[Boltzmann equation in PET-MAD, on a structure that the potential relaxed and DFT didn't] ScHfPtCuSn2 (space group R3m), temperature: 300: coherence fraction κC/κL at 300 K (MLIP, BTE) = 1.47 %, relative contribution of four-phonon processes to the scattering of heat-carrying modes at 300 K, from the Boltzmann transport equation with a machine-learned potential = 3.9 %, Λ50 at 300 K (phonon BTE, MLIP) = 52.3 nm, 300 K lattice thermal conductivity (LTC) along a from the Peierls–Boltzmann equation using a machine-learned potential = 7.50 W m-1 K-1, phononic thermal conductivity κph parallel to the crystallographic b axis at 300 K from the BTE with a machine learning potential (MLP) = 7.50 W m-1 K-1, κL along c at 300 K (MLIP-BTE) = 4.18 W m-1 K-1
[Boltzmann equation in PET-MAD, on a structure that the potential relaxed and DFT didn't] CuGaGe2P4 (space group I-42m), temperature: 300: coherence fraction κC/κL at 300 K (MLIP, BTE) = 0.44 %, relative contribution of four-phonon processes to the scattering of heat-carrying modes at 300 K, from the Boltzmann transport equation with a machine-learned potential = 14.4 %, Λ50 at 300 K (phonon BTE, MLIP) = 398.2 nm, 300 K lattice thermal conductivity (LTC) along a from the Peierls–Boltzmann equation using a machine-learned potential = 38.19 W m-1 K-1, phononic thermal conductivity κph parallel to the crystallographic b axis at 300 K from the BTE with a machine learning potential (MLP) = 38.19 W m-1 K-1, κL along c at 300 K (MLIP-BTE) = 36.41 W m-1 K-1
[Boltzmann equation in PET-OMat, on a structure that the potential relaxed and DFT didn't] nickel(II) selenate (NiSeO4) (space group Cmcm), temperature: 300: coherence fraction κC/κL at 300 K (MLIP, BTE) = 2.93 %, relative contribution of four-phonon processes to the scattering of heat-carrying modes at 300 K, from the Boltzmann transport equation with a machine-learned potential = 5.0 %, Λ50 at 300 K (phonon BTE, MLIP) = 28.6 nm, 300 K lattice thermal conductivity (LTC) along a from the Peierls–Boltzmann equation using a machine-learned potential = 9.57 W m-1 K-1, phononic thermal conductivity κph parallel to the crystallographic b axis at 300 K from the BTE with a machine learning potential (MLP) = 7.59 W m-1 K-1, κL along c at 300 K (MLIP-BTE) = 6.57 W m-1 K-1
[Boltzmann equation in PET-MAD, on a structure that the potential relaxed and DFT didn't] ZnBe3Te4 (space group P-43m), temperature: 300: coherence fraction κC/κL at 300 K (MLIP, BTE) = 0.81 %, relative contribution of four-phonon processes to the scattering of heat-carrying modes at 300 K, from the Boltzmann transport equation with a machine-learned potential = 8.4 %, Λ50 at 300 K (phonon BTE, MLIP) = 203.1 nm, 300 K lattice thermal conductivity (LTC) along a from the Peierls–Boltzmann equation using a machine-learned potential = 26.85 W m-1 K-1, phononic thermal conductivity κph parallel to the crystallographic b axis at 300 K from the BTE with a machine learning potential (MLP) = 26.85 W m-1 K-1, κL along c at 300 K (MLIP-BTE) = 26.85 W m-1 K-1
[Boltzmann equation in PET-OMat, on a structure that the potential relaxed and DFT didn't] Cu2BeO3 (space group I-4m2), temperature: 300: coherence fraction κC/κL at 300 K (MLIP, BTE) = 1.00 %, relative contribution of four-phonon processes to the scattering of heat-carrying modes at 300 K, from the Boltzmann transport equation with a machine-learned potential = 7.0 %, Λ50 at 300 K (phonon BTE, MLIP) = 73.5 nm, 300 K lattice thermal conductivity (LTC) along a from the Peierls–Boltzmann equation using a machine-learned potential = 33.62 W m-1 K-1, phononic thermal conductivity κph parallel to the crystallographic b axis at 300 K from the BTE with a machine learning potential (MLP) = 33.62 W m-1 K-1, κL along c at 300 K (MLIP-BTE) = 21.16 W m-1 K-1
[Boltzmann equation in PET-MAD, on a structure that the potential relaxed and DFT didn't] IrSbTe (space group P2_13), temperature: 300, grain: 50: coherence fraction κC/κL at 300 K (MLIP, BTE) = 0.45 %, relative contribution of four-phonon processes to the scattering of heat-carrying modes at 300 K, from the Boltzmann transport equation with a machine-learned potential = 4.0 %, Λ50 at 300 K (phonon BTE, MLIP) = 79.9 nm, 300 K lattice thermal conductivity (LTC) along a from the Peierls–Boltzmann equation using a machine-learned potential = 17.04 W m-1 K-1, phononic thermal conductivity κph parallel to the crystallographic b axis at 300 K from the BTE with a machine learning potential (MLP) = 17.04 W m-1 K-1, κL along c at 300 K (MLIP-BTE) = 17.04 W m-1 K-1
[Boltzmann equation in PET-MAD, on a structure that the potential relaxed and DFT didn't] LiIn2PTe2 (space group I-4m2), temperature: 300: coherence fraction κC/κL at 300 K (MLIP, BTE) = 0.66 %, relative contribution of four-phonon processes to the scattering of heat-carrying modes at 300 K, from the Boltzmann transport equation with a machine-learned potential = 21.1 %, Λ50 at 300 K (phonon BTE, MLIP) = 101.2 nm, 300 K lattice thermal conductivity (LTC) along a from the Peierls–Boltzmann equation using a machine-learned potential = 10.83 W m-1 K-1, phononic thermal conductivity κph parallel to the crystallographic b axis at 300 K from the BTE with a machine learning potential (MLP) = 10.83 W m-1 K-1, κL along c at 300 K (MLIP-BTE) = 3.75 W m-1 K-1
[Boltzmann equation in PET-MAD, on a structure that the potential relaxed and DFT didn't] PbCu6O8 (space group Fm-3m), temperature: 300, grain: 50: coherence fraction κC/κL at 300 K (MLIP, BTE) = 2.83 %, relative contribution of four-phonon processes to the scattering of heat-carrying modes at 300 K, from the Boltzmann transport equation with a machine-learned potential = 4.1 %, Λ50 at 300 K (phonon BTE, MLIP) = 69.3 nm, 300 K lattice thermal conductivity (LTC) along a from the Peierls–Boltzmann equation using a machine-learned potential = 11.21 W m-1 K-1, phononic thermal conductivity κph parallel to the crystallographic b axis at 300 K from the BTE with a machine learning potential (MLP) = 11.21 W m-1 K-1, κL along c at 300 K (MLIP-BTE) = 11.21 W m-1 K-1
[Boltzmann equation in PET-MAD, on a structure that the potential relaxed and DFT didn't] YN (space group P63/mmc), temperature: 300: coherence fraction κC/κL at 300 K (MLIP, BTE) = 0.20 %, relative contribution of four-phonon processes to the scattering of heat-carrying modes at 300 K, from the Boltzmann transport equation with a machine-learned potential = 4.3 %, Λ50 at 300 K (phonon BTE, MLIP) = 176.2 nm, 300 K lattice thermal conductivity (LTC) along a from the Peierls–Boltzmann equation using a machine-learned potential = 40.46 W m-1 K-1, phononic thermal conductivity κph parallel to the crystallographic b axis at 300 K from the BTE with a machine learning potential (MLP) = 40.46 W m-1 K-1, κL along c at 300 K (MLIP-BTE) = 80.36 W m-1 K-1
[Boltzmann equation in PET-MAD, on a structure that the potential relaxed and DFT didn't] CuAgP4 (space group P2_1), temperature: 300: coherence fraction κC/κL at 300 K (MLIP, BTE) = 19.00 %, relative contribution of four-phonon processes to the scattering of heat-carrying modes at 300 K, from the Boltzmann transport equation with a machine-learned potential = 14.0 %, Λ50 at 300 K (phonon BTE, MLIP) = 6.5 nm, 300 K lattice thermal conductivity (LTC) along a from the Peierls–Boltzmann equation using a machine-learned potential = 0.65 W m-1 K-1, phononic thermal conductivity κph parallel to the crystallographic b axis at 300 K from the BTE with a machine learning potential (MLP) = 0.98 W m-1 K-1, κL along c at 300 K (MLIP-BTE) = 0.96 W m-1 K-1
[Boltzmann equation in PET-MAD, on a structure that the potential relaxed and DFT didn't] AgBaHfTaO6 (space group R3), temperature: 300: coherence fraction κC/κL at 300 K (MLIP, BTE) = 20.92 %, relative contribution of four-phonon processes to the scattering of heat-carrying modes at 300 K, from the Boltzmann transport equation with a machine-learned potential = 18.1 %, Λ50 at 300 K (phonon BTE, MLIP) = 2.1 nm, 300 K lattice thermal conductivity (LTC) along a from the Peierls–Boltzmann equation using a machine-learned potential = 2.79 W m-1 K-1, phononic thermal conductivity κph parallel to the crystallographic b axis at 300 K from the BTE with a machine learning potential (MLP) = 2.79 W m-1 K-1, κL along c at 300 K (MLIP-BTE) = 2.72 W m-1 K-1
[Boltzmann equation in PET-MAD, on a structure that the potential relaxed and DFT didn't] Mg4Zr15O34 (space group P-1), temperature: 300: coherence fraction κC/κL at 300 K (MLIP, BTE) = 66.88 %, relative contribution of four-phonon processes to the scattering of heat-carrying modes at 300 K, from the Boltzmann transport equation with a machine-learned potential = 7.4 %, Λ50 at 300 K (phonon BTE, MLIP) = 1.6 nm, 300 K lattice thermal conductivity (LTC) along a from the Peierls–Boltzmann equation using a machine-learned potential = 1.67 W m-1 K-1, phononic thermal conductivity κph parallel to the crystallographic b axis at 300 K from the BTE with a machine learning potential (MLP) = 1.62 W m-1 K-1, κL along c at 300 K (MLIP-BTE) = 1.65 W m-1 K-1
[Boltzmann equation in PET-MAD, on a structure that the potential relaxed and DFT didn't] FeNiGe2P6 (space group C2), temperature: 300: coherence fraction κC/κL at 300 K (MLIP, BTE) = 0.75 %, relative contribution of four-phonon processes to the scattering of heat-carrying modes at 300 K, from the Boltzmann transport equation with a machine-learned potential = 2.3 %, Λ50 at 300 K (phonon BTE, MLIP) = 94.8 nm, 300 K lattice thermal conductivity (LTC) along a from the Peierls–Boltzmann equation using a machine-learned potential = 16.93 W m-1 K-1, phononic thermal conductivity κph parallel to the crystallographic b axis at 300 K from the BTE with a machine learning potential (MLP) = 14.68 W m-1 K-1, κL along c at 300 K (MLIP-BTE) = 9.65 W m-1 K-1
[Boltzmann equation in PET-MAD, on a structure that the potential relaxed and DFT didn't] NaTlAl2O4 (space group Pbca), temperature: 300: coherence fraction κC/κL at 300 K (MLIP, BTE) = 41.95 %, relative contribution of four-phonon processes to the scattering of heat-carrying modes at 300 K, from the Boltzmann transport equation with a machine-learned potential = 9.9 %, Λ50 at 300 K (phonon BTE, MLIP) = 3.8 nm, 300 K lattice thermal conductivity (LTC) along a from the Peierls–Boltzmann equation using a machine-learned potential = 2.00 W m-1 K-1, phononic thermal conductivity κph parallel to the crystallographic b axis at 300 K from the BTE with a machine learning potential (MLP) = 1.76 W m-1 K-1, κL along c at 300 K (MLIP-BTE) = 1.94 W m-1 K-1
[Boltzmann equation in PET-OMat, on a structure that the potential relaxed and DFT didn't] CaCuO2 (space group P4/mmm), temperature: 300: coherence fraction κC/κL at 300 K (MLIP, BTE) = 5.21 %, relative contribution of four-phonon processes to the scattering of heat-carrying modes at 300 K, from the Boltzmann transport equation with a machine-learned potential = 17.3 %, Λ50 at 300 K (phonon BTE, MLIP) = 8.2 nm, 300 K lattice thermal conductivity (LTC) along a from the Peierls–Boltzmann equation using a machine-learned potential = 8.25 W m-1 K-1, phononic thermal conductivity κph parallel to the crystallographic b axis at 300 K from the BTE with a machine learning potential (MLP) = 8.25 W m-1 K-1, κL along c at 300 K (MLIP-BTE) = 4.15 W m-1 K-1
[Boltzmann equation in PET-MAD, on a structure that the potential relaxed and DFT didn't] LaZnGaP2O (space group P-3m1), temperature: 300: coherence fraction κC/κL at 300 K (MLIP, BTE) = 1.97 %, relative contribution of four-phonon processes to the scattering of heat-carrying modes at 300 K, from the Boltzmann transport equation with a machine-learned potential = 12.3 %, Λ50 at 300 K (phonon BTE, MLIP) = 29.4 nm, 300 K lattice thermal conductivity (LTC) along a from the Peierls–Boltzmann equation using a machine-learned potential = 10.73 W m-1 K-1, phononic thermal conductivity κph parallel to the crystallographic b axis at 300 K from the BTE with a machine learning potential (MLP) = 10.73 W m-1 K-1, κL along c at 300 K (MLIP-BTE) = 1.23 W m-1 K-1
[Boltzmann equation in PET-OMat, on a structure that the potential relaxed and DFT didn't] Ba7PbMn6O20 (space group Cm), temperature: 300: coherence fraction κC/κL at 300 K (MLIP, BTE) = 36.03 %, relative contribution of four-phonon processes to the scattering of heat-carrying modes at 300 K, from the Boltzmann transport equation with a machine-learned potential = 10.7 %, Λ50 at 300 K (phonon BTE, MLIP) = 5.6 nm, 300 K lattice thermal conductivity (LTC) along a from the Peierls–Boltzmann equation using a machine-learned potential = 0.76 W m-1 K-1, phononic thermal conductivity κph parallel to the crystallographic b axis at 300 K from the BTE with a machine learning potential (MLP) = 1.47 W m-1 K-1, κL along c at 300 K (MLIP-BTE) = 1.24 W m-1 K-1
[Boltzmann equation in PET-MAD, on a structure that the potential relaxed and DFT didn't] lutetium orthotantalate (LuTaO4) (space group P2/c), temperature: 300: coherence fraction κC/κL at 300 K (MLIP, BTE) = 6.19 %, relative contribution of four-phonon processes to the scattering of heat-carrying modes at 300 K, from the Boltzmann transport equation with a machine-learned potential = 4.0 %, Λ50 at 300 K (phonon BTE, MLIP) = 18.2 nm, 300 K lattice thermal conductivity (LTC) along a from the Peierls–Boltzmann equation using a machine-learned potential = 6.26 W m-1 K-1, phononic thermal conductivity κph parallel to the crystallographic b axis at 300 K from the BTE with a machine learning potential (MLP) = 3.29 W m-1 K-1, κL along c at 300 K (MLIP-BTE) = 6.96 W m-1 K-1
[Boltzmann equation in PET-MAD, on a structure that the potential relaxed and DFT didn't] YBO3 (space group Cmcm), temperature: 300: coherence fraction κC/κL at 300 K (MLIP, BTE) = 5.00 %, relative contribution of four-phonon processes to the scattering of heat-carrying modes at 300 K, from the Boltzmann transport equation with a machine-learned potential = 4.0 %, Λ50 at 300 K (phonon BTE, MLIP) = 40.4 nm, 300 K lattice thermal conductivity (LTC) along a from the Peierls–Boltzmann equation using a machine-learned potential = 5.79 W m-1 K-1, phononic thermal conductivity κph parallel to the crystallographic b axis at 300 K from the BTE with a machine learning potential (MLP) = 6.52 W m-1 K-1, κL along c at 300 K (MLIP-BTE) = 7.38 W m-1 K-1
[Boltzmann equation in PET-MAD, on a structure that the potential relaxed and DFT didn't] LiAg3Ni3O8 (space group R-3m), temperature: 300: coherence fraction κC/κL at 300 K (MLIP, BTE) = 2.21 %, relative contribution of four-phonon processes to the scattering of heat-carrying modes at 300 K, from the Boltzmann transport equation with a machine-learned potential = 10.8 %, Λ50 at 300 K (phonon BTE, MLIP) = 43.4 nm, 300 K lattice thermal conductivity (LTC) along a from the Peierls–Boltzmann equation using a machine-learned potential = 16.75 W m-1 K-1, phononic thermal conductivity κph parallel to the crystallographic b axis at 300 K from the BTE with a machine learning potential (MLP) = 16.75 W m-1 K-1, κL along c at 300 K (MLIP-BTE) = 23.82 W m-1 K-1
[Boltzmann equation in PET-MAD, on a structure that the potential relaxed and DFT didn't] ZrCoCuCdSb2 (space group R3m), temperature: 300: coherence fraction κC/κL at 300 K (MLIP, BTE) = 6.15 %, relative contribution of four-phonon processes to the scattering of heat-carrying modes at 300 K, from the Boltzmann transport equation with a machine-learned potential = 7.7 %, Λ50 at 300 K (phonon BTE, MLIP) = 21.8 nm, 300 K lattice thermal conductivity (LTC) along a from the Peierls–Boltzmann equation using a machine-learned potential = 2.19 W m-1 K-1, phononic thermal conductivity κph parallel to the crystallographic b axis at 300 K from the BTE with a machine learning potential (MLP) = 2.19 W m-1 K-1, κL along c at 300 K (MLIP-BTE) = 1.74 W m-1 K-1
[Boltzmann equation in PET-MAD, on a structure that the potential relaxed and DFT didn't] CuScSe2 (space group R3m), temperature: 300: coherence fraction κC/κL at 300 K (MLIP, BTE) = 4.00 %, relative contribution of four-phonon processes to the scattering of heat-carrying modes at 300 K, from the Boltzmann transport equation with a machine-learned potential = 10.0 %, Λ50 at 300 K (phonon BTE, MLIP) = 46.7 nm, 300 K lattice thermal conductivity (LTC) along a from the Peierls–Boltzmann equation using a machine-learned potential = 3.45 W m-1 K-1, phononic thermal conductivity κph parallel to the crystallographic b axis at 300 K from the BTE with a machine learning potential (MLP) = 3.45 W m-1 K-1, κL along c at 300 K (MLIP-BTE) = 2.90 W m-1 K-1
[Boltzmann equation in PET-MAD, on a structure that the potential relaxed and DFT didn't] K2LiAsO3 (space group C2/m), temperature: 300: coherence fraction κC/κL at 300 K (MLIP, BTE) = 26.00 %, relative contribution of four-phonon processes to the scattering of heat-carrying modes at 300 K, from the Boltzmann transport equation with a machine-learned potential = 21.0 %, Λ50 at 300 K (phonon BTE, MLIP) = 8.1 nm, 300 K lattice thermal conductivity (LTC) along a from the Peierls–Boltzmann equation using a machine-learned potential = 1.63 W m-1 K-1, phononic thermal conductivity κph parallel to the crystallographic b axis at 300 K from the BTE with a machine learning potential (MLP) = 1.30 W m-1 K-1, κL along c at 300 K (MLIP-BTE) = 1.02 W m-1 K-1
[Boltzmann equation in PET-MAD, on a structure that the potential relaxed and DFT didn't] rutile stannic oxide (space group P4_2/mnm), temperature: 300, grain: 20: coherence fraction κC/κL at 300 K (MLIP, BTE) = 0.38 %, relative contribution of four-phonon processes to the scattering of heat-carrying modes at 300 K, from the Boltzmann transport equation with a machine-learned potential = 4.4 %, Λ50 at 300 K (phonon BTE, MLIP) = 67.4 nm, 300 K lattice thermal conductivity (LTC) along a from the Peierls–Boltzmann equation using a machine-learned potential = 37.55 W m-1 K-1, phononic thermal conductivity κph parallel to the crystallographic b axis at 300 K from the BTE with a machine learning potential (MLP) = 37.55 W m-1 K-1, κL along c at 300 K (MLIP-BTE) = 59.52 W m-1 K-1; vs experimental value: thermal conductivity 55 W/(m K) (rutile, in the basal plane), thermal conductivity 98 W/(m K) (along c, 300 K)
[Boltzmann equation in PET-MAD, on a structure that the potential relaxed and DFT didn't] CdAl2SnSb4 (space group I-4), temperature: 300: coherence fraction κC/κL at 300 K (MLIP, BTE) = 0.49 %, relative contribution of four-phonon processes to the scattering of heat-carrying modes at 300 K, from the Boltzmann transport equation with a machine-learned potential = 15.1 %, Λ50 at 300 K (phonon BTE, MLIP) = 396.0 nm, 300 K lattice thermal conductivity (LTC) along a from the Peierls–Boltzmann equation using a machine-learned potential = 11.48 W m-1 K-1, phononic thermal conductivity κph parallel to the crystallographic b axis at 300 K from the BTE with a machine learning potential (MLP) = 11.48 W m-1 K-1, κL along c at 300 K (MLIP-BTE) = 9.72 W m-1 K-1
[Boltzmann equation in PET-MAD, on a structure that the potential relaxed and DFT didn't] GaAlSbAs (space group Pmm2), temperature: 300: coherence fraction κC/κL at 300 K (MLIP, BTE) = 0.39 %, relative contribution of four-phonon processes to the scattering of heat-carrying modes at 300 K, from the Boltzmann transport equation with a machine-learned potential = 10.3 %, Λ50 at 300 K (phonon BTE, MLIP) = 226.4 nm, 300 K lattice thermal conductivity (LTC) along a from the Peierls–Boltzmann equation using a machine-learned potential = 24.91 W m-1 K-1, phononic thermal conductivity κph parallel to the crystallographic b axis at 300 K from the BTE with a machine learning potential (MLP) = 23.90 W m-1 K-1, κL along c at 300 K (MLIP-BTE) = 13.38 W m-1 K-1
[Boltzmann equation in PET-MAD, on a structure that the potential relaxed and DFT didn't] Sc3GaO6 (space group Ia-3), temperature: 300: coherence fraction κC/κL at 300 K (MLIP, BTE) = 18.00 %, relative contribution of four-phonon processes to the scattering of heat-carrying modes at 300 K, from the Boltzmann transport equation with a machine-learned potential = 3.0 %, Λ50 at 300 K (phonon BTE, MLIP) = 32.7 nm, 300 K lattice thermal conductivity (LTC) along a from the Peierls–Boltzmann equation using a machine-learned potential = 6.14 W m-1 K-1, phononic thermal conductivity κph parallel to the crystallographic b axis at 300 K from the BTE with a machine learning potential (MLP) = 6.14 W m-1 K-1, κL along c at 300 K (MLIP-BTE) = 6.14 W m-1 K-1
[Boltzmann equation in PET-MAD, on a structure that the potential relaxed and DFT didn't] Ba3W2O9 (space group R-3c), temperature: 300: coherence fraction κC/κL at 300 K (MLIP, BTE) = 19.41 %, relative contribution of four-phonon processes to the scattering of heat-carrying modes at 300 K, from the Boltzmann transport equation with a machine-learned potential = 5.9 %, Λ50 at 300 K (phonon BTE, MLIP) = 8.3 nm, 300 K lattice thermal conductivity (LTC) along a from the Peierls–Boltzmann equation using a machine-learned potential = 1.46 W m-1 K-1, phononic thermal conductivity κph parallel to the crystallographic b axis at 300 K from the BTE with a machine learning potential (MLP) = 1.46 W m-1 K-1, κL along c at 300 K (MLIP-BTE) = 1.82 W m-1 K-1
[Boltzmann equation in PET-MAD, on a structure that the potential relaxed and DFT didn't] KNbO2 (space group P6_3/mmc), temperature: 300: coherence fraction κC/κL at 300 K (MLIP, BTE) = 0.51 %, relative contribution of four-phonon processes to the scattering of heat-carrying modes at 300 K, from the Boltzmann transport equation with a machine-learned potential = 11.5 %, Λ50 at 300 K (phonon BTE, MLIP) = 35.5 nm, 300 K lattice thermal conductivity (LTC) along a from the Peierls–Boltzmann equation using a machine-learned potential = 38.44 W m-1 K-1, phononic thermal conductivity κph parallel to the crystallographic b axis at 300 K from the BTE with a machine learning potential (MLP) = 38.44 W m-1 K-1, κL along c at 300 K (MLIP-BTE) = 9.39 W m-1 K-1
[Boltzmann equation in PET-MAD, on a structure that the potential relaxed and DFT didn't] NaCdIn3P4 (space group P3m1), temperature: 300: coherence fraction κC/κL at 300 K (MLIP, BTE) = 5.47 %, relative contribution of four-phonon processes to the scattering of heat-carrying modes at 300 K, from the Boltzmann transport equation with a machine-learned potential = 16.0 %, Λ50 at 300 K (phonon BTE, MLIP) = 10.3 nm, 300 K lattice thermal conductivity (LTC) along a from the Peierls–Boltzmann equation using a machine-learned potential = 2.54 W m-1 K-1, phononic thermal conductivity κph parallel to the crystallographic b axis at 300 K from the BTE with a machine learning potential (MLP) = 2.54 W m-1 K-1, κL along c at 300 K (MLIP-BTE) = 0.43 W m-1 K-1
[Boltzmann equation in PET-MAD, on a structure that the potential relaxed and DFT didn't] delafossite YCuO2 (space group R-3m), temperature: 300: coherence fraction κC/κL at 300 K (MLIP, BTE) = 0.51 %, relative contribution of four-phonon processes to the scattering of heat-carrying modes at 300 K, from the Boltzmann transport equation with a machine-learned potential = 16.2 %, Λ50 at 300 K (phonon BTE, MLIP) = 159.0 nm, 300 K lattice thermal conductivity (LTC) along a from the Peierls–Boltzmann equation using a machine-learned potential = 19.44 W m-1 K-1, phononic thermal conductivity κph parallel to the crystallographic b axis at 300 K from the BTE with a machine learning potential (MLP) = 19.44 W m-1 K-1, κL along c at 300 K (MLIP-BTE) = 25.87 W m-1 K-1
[Boltzmann equation in PET-MAD, on a structure that the potential relaxed and DFT didn't] CaGa2AlON3 (space group P3m1), temperature: 300: coherence fraction κC/κL at 300 K (MLIP, BTE) = 0.00 %, relative contribution of four-phonon processes to the scattering of heat-carrying modes at 300 K, from the Boltzmann transport equation with a machine-learned potential = 3.0 %, Λ50 at 300 K (phonon BTE, MLIP) = 74.0 nm, 300 K lattice thermal conductivity (LTC) along a from the Peierls–Boltzmann equation using a machine-learned potential = 54.05 W m-1 K-1, phononic thermal conductivity κph parallel to the crystallographic b axis at 300 K from the BTE with a machine learning potential (MLP) = 54.05 W m-1 K-1, κL along c at 300 K (MLIP-BTE) = 26.46 W m-1 K-1